First-principles data

(100)-oriented MgHgZnTe$_{3}$ surface (space group Imm2), 6.7 Å film by PBE → calculated direct gap E$_{g}$,dir 1.359 eV
ordered GaSe$_{0.5}$S$_{0.5}$ (space group R3m) by PBEsol+D3 → calculated maximum gap around the Fermi energy 1.087 eV, calculated HOMO-LUMO gap 1.087 eV
(100)-oriented LaSi$_{2}$TaO$_{8}$ surface (space group I$\bar{4}$m2), 10.3 Å film by PBE (remark: doubtful: it includes the strain energy of another functional's geometry) → surface energy per unit area 0.3 J/m2
MgV$_{2}$O$_{6}$ (space group C2/m) by PBEsol → lattice constant a 9.870 Å, b 3.461 Å, c 7.000 Å, β angle of the conventional unit cell 98.10 °; vs measured: a = 9.296, b = 3.5, c = 6.741 Å (monoclinic brannerite-type, powder XRD, on the paper's own axes)
ordered Mg$_{0.5}$Zn$_{0.5}$S$_{0.5}$Se$_{0.5}$ (space group P3m1), Sb incorporated on the Se sublattice, 1 in 9 by PBEsol → lattice constant a 4.005 Å, c 6.576 Å, average distance from the impurity site to the 4 nearest atoms 2.630 Å, lattice volume change on a per-atom basis 1.343 %
(110)-oriented chalcopyrite CuGaSe$_{2}$ surface, 13.8 Å film by PBEsol → EA 4.2 eV; vs measured: CuGaSe2 (I-42d): electron affinity 4 eV
ZrTiSi4 (space group Amm2) by PBEsol → D(E) averaged from about 0.4 eV below to about 0.4 eV above E$_{F}$ 0.277 states/eV per atom
defect chalcopyrite CdIn$_{2}$Se$_{4}$ (space group I$\bar{4}$) by r2SCAN → highest Γ-point phonon frequency of the simulation cell 214.2 1/cm
PtSSe (space group P-3m1), neutral H interstitial, 24-atom cell by PBE+D3(BJ) → D(E) averaged from about 0.4 eV below to about 0.4 eV above E$_{F}$ 0.236 states/eV per atom
MnTe2 (space group Pa-3), (001) surface, 13.4 Å film by PBE → surface energy per unit area 0.3 J/m2
(100)-oriented TiVO$_{4}$ surface (space group Cmmm), 12.8 Å film by r2SCAN+D3(BJ)-ATM (remark: doubtful: differences from other cells or methods may come from unequal k-meshes, smearings or other settings) → maximum atom-resolved spin moment 0.754 Bohr magnetons
AuAlSb4O12 (space group P2/m, no. 10) by PBEsol → D(E) averaged from about 0.4 eV below to about 0.4 eV above E$_{F}$ 0.098 states/eV per atom